Simulation summary

YTi2Si2C (P4/mmm) was studied in DFT-r2SCAN, where its calculated density equals 4.36 g/cm3, its cohesive energy (E_coh) equals 5.86 eV per atom and its density of states at the Fermi level equals 0.444 per eV per atom. Within r2SCAN+rVV10, Al3RhO6 (P-1) is found to have a ΔHf of -2.7 eV per atom. Within DFT-r2SCAN, Ra3In2O5Cl2 (I4/mmm) is found to have a magnetic moment per atom of 0.0 μB per atom. BiMgO2Cl (P2_1/m) was studied in DFT-HSE06, where its calculated smallest direct gap equals 5.15 eV. Hf12SeS2 (R-3) was studied in DFT-r2SCAN, where its calculated density equals 11.99 g/cm3, its cohesive energy (E_coh) equals 6.20 eV per atom and its density of states at the Fermi level equals 0.571 per eV per atom. Within r2SCAN+rVV10, TlFe4S4 (I4/mmm) is found to have a magnetic moment per atom of 0.0 μB per atom. Within DFT-r2SCAN, BaCd2As2 (I4/mmm) is found to have a magnetic moment per atom of 0.0 μB per atom. HfNiZn (P-62m) was studied in DFT-PBE, where its mean atomic volume equals 15 Å3/atom. BaCd2Sb2 (P-3m1) was studied in DFT-r2SCAN, where its calculated density equals 6.14 g/cm3, its energy relative to competing phases equals -64 meV per atom and its cohesive energy (E_coh) equals 2.55 eV per atom. FeCr2Br6 (Cc) was studied in r2SCAN+U+rVV10, where its site magnetic moment (max.) equals 3.61 μB, its saturation magnetisation μ_0M_s equals 0.00 T and its energy change from FM to the most stable non-FM ordering equals -10.4 meV per magnetic atom. Within DFT-r2SCAN, perovskite calcium metaplumbate is found to have a r2SCAN electronic dielectric constant of 5.42. Within DFT-PBE, K2Zn3S4 (Ibam) is found to have a calculated band gap of 2.5 eV. In the lab, K2Zn3S4 (P2/c) shows a band gap of 3.7 eV (powder, diffuse reflectance).